With HSE06@PBE, we obtain for Ga2AlSb3 (space group P3m1) a calculated smallest direct gap of 0.901 eV. With MACE-MPA-0 (machine-learned potential), we obtain for Se1 Sn1 Sr3 (space group P3m1) a formation energy from the elements of -0.87 eV/atom. Calculations on Ca1 Nb2 O6 Pb1 (space group P4/mmm) with SCAN yield a DOS within ~0.2 eV of E_F of 0.333 states/eV per atom. With PBEsol, we obtain for A15 V3Si (space group Pm-3n) a cell volume per atom of 12.6 A^3/atom. In experiments on it, the volume is 13.03 Å³/atom (diffraction). With PBE+D3(BJ), we obtain for Mo1 S4 Sn1 (space group P-6m2) (+2% (0001) biaxial strain, out-of-plane dimension fixed) a wavenumber of the lowest-lying optical phonon at the Brillouin zone centre (negative if imaginary) of -34.99 1/cm. With SevenNet-l3i5 (machine-learned potential), we obtain for MgZnSn2O6 (space group R3) a bulk modulus B of 141 GPa. Calculations on KLiBi2O6 (space group R3) (on the lattice of KLiNb2O6) with PBEsol (remark: doubtful) yield a harmonic mean of the directional hole effective masses of 2.415 m_0. With PBE+U, we obtain for Co1 Cr3 Na4 O8 (space group P2/m) a formation energy from the elements of -2.08 eV/atom. With revPBE, we obtain for SiSn (space group F-43m) a cell volume per atom of 28.5 A^3/atom. Calculations on titanium (Ti) (space group Fm-3m) with r2SCAN yield a DOS within ~0.2 eV of E_F of 1.513 states/eV per atom and a Fermi-surface average of v_F of 3.664 10⁵ m/s. With MS2, we obtain for beta-germanium telluride a cell volume per atom of 25.4 A^3/atom. In the lab, it shows a volume of 27.27 Å³/atom (diffraction). Calculations on A15 Nb3Ge (space group Pm-3n) with PBEsol yield a DOS within ~0.2 eV of E_F of 1.373 states/eV per atom. Calculations on Cu3Au-type TiZn3 with PBEsol yield a DOS within ~0.2 eV of E_F of 0.773 states/eV per atom and a Fermi-surface average of v_F of 3.593 10⁵ m/s. Calculations on Ba2 O6 Pb1 Ti1 (space group Amm2) (+3% (001) biaxial strain, out-of-plane dimension fixed) with PBE yield an energy difference ΔE with respect to the unstrained lattice of 18.99 meV/atom and an average in-plane normal stress (+ tensile, − compressive) of 6.479 GPa. Calculations on indium monosulfide (InS) (space group C2/m) with PBE+D3(BJ) yield a wavenumber of the lowest-lying optical phonon at the Brillouin zone centre (negative if imaginary) of 53.68 1/cm. With rSCAN, we obtain for S8 Ti1 V1 W2 (space group Pmm2) (remark: doubtful: it includes the strain energy of another functional's geometry) a formation energy from the elements of -0.98 eV/atom. With PBE, we obtain for a sheet of ScSb3Se2Te4 (+1.2% uniaxial strain in its plane, at right angles to a shortest lattice vector) a transverse in-plane strain ε_trans of -0.188 %. With PBEsol, we obtain for wurtzite cadmium telluride a bulk modulus B of 42 GPa. As measured, CdTe (zincblende, F-43m) has a bulk modulus of 42.4 GPa. Calculations on Ag2InSn (space group P3m1) (+1.6% biaxial strain in the (0001) plane, other dimensions held) with r2SCAN yield a calculated band-gap energy of 0.00 eV. Calculations on K2 O6 Sb1 Ta1 (space group P4/mmm) (+2% [110] uniaxial strain) with r2SCAN (remark: doubtful) yield a harmonic mean of the directional hole effective masses of 1.225 m_0. Calculations on Mg3Mn9O16 (space group C2) with PBE+U yield a net spin moment of 0.18 μB per atom. Calculations on N2 Ti1 Zr1 (space group R-3m) with LDA (VWN) yield a DOS within ~0.2 eV of E_F of 0.405 states/eV per atom and a Fermi-surface average of v_F of 6.604 10⁵ m/s. With PBEsol, we obtain for beta-Ge3N4 (space group P63/m) (started as P63/m) an energy per atom referenced to the P31c structure of 1.95 meV/atom. With MACE-MPA-0 (machine-learned potential), we obtain for Na3As-type rubidium arsenide ((0001)-plane biaxial strain: -1%) an energy difference ΔE with respect to the unstrained lattice of 0.808 meV/atom and an average in-plane normal stress (+ tensile, − compressive) of -0.297 GPa. With PBE, we obtain for As4 Cd2 K1 Rb1 Y2 (space group Cm) ((001)-plane biaxial strain: +1.5%) a harmonic mean of the directional hole effective masses of 0.369 m_0. Calculations on cubic HfO2 (space group Fm-3m) with revPBE yield an energy per atom referenced to the Pbca structure of 91.64 meV/atom. Calculations on B3 P1 Sb2 (space group P3m1) with PBEsol yield a calculated smallest direct gap of 0.994 eV. Calculations on Cd1 K4 P2 (space group R-3m) with PBE (remark: doubtful) yield a static k value of 8.7. With LDA, we obtain for Pb1 Se2 Ta1 (space group P-6m2) (-3% strain along the [11-20] axis, no transverse cell relaxation) a DOS within ~0.2 eV of E_F of 0.369 states/eV per atom, a Fermi-surface average of v_F of 4.991 10⁵ m/s and an applied uniaxial stress (σ > 0 for tension) of -4.863 GPa. Calculations on Co5 Ir1 (space group Cmmm) (-1% [100] uniaxial strain) with MACE-MPA-0 (machine-learned potential) yield an energy difference ΔE with respect to the unstrained lattice of 0.798 meV/atom and an applied uniaxial stress (σ > 0 for tension) of -2.148 GPa. With rVV10, we obtain for Bi1 Ca2 Nb1 O6 (space group Pmm2) a density of 4.716 g/cc, an average nearest-neighbor distance of 2.068 Å, a lattice parameter a of 3.932 Å, a b-axis lattice constant of 7.841 Å, a lattice constant c of 5.459 Å and an average distance from the Ca site to its 6 nearest neighbors of 2.516 Å. Calculations on Al1 Mn2 Nb1 (space group Fm-3m) with PBEsol yield a net spin moment of 0.50 μB per atom.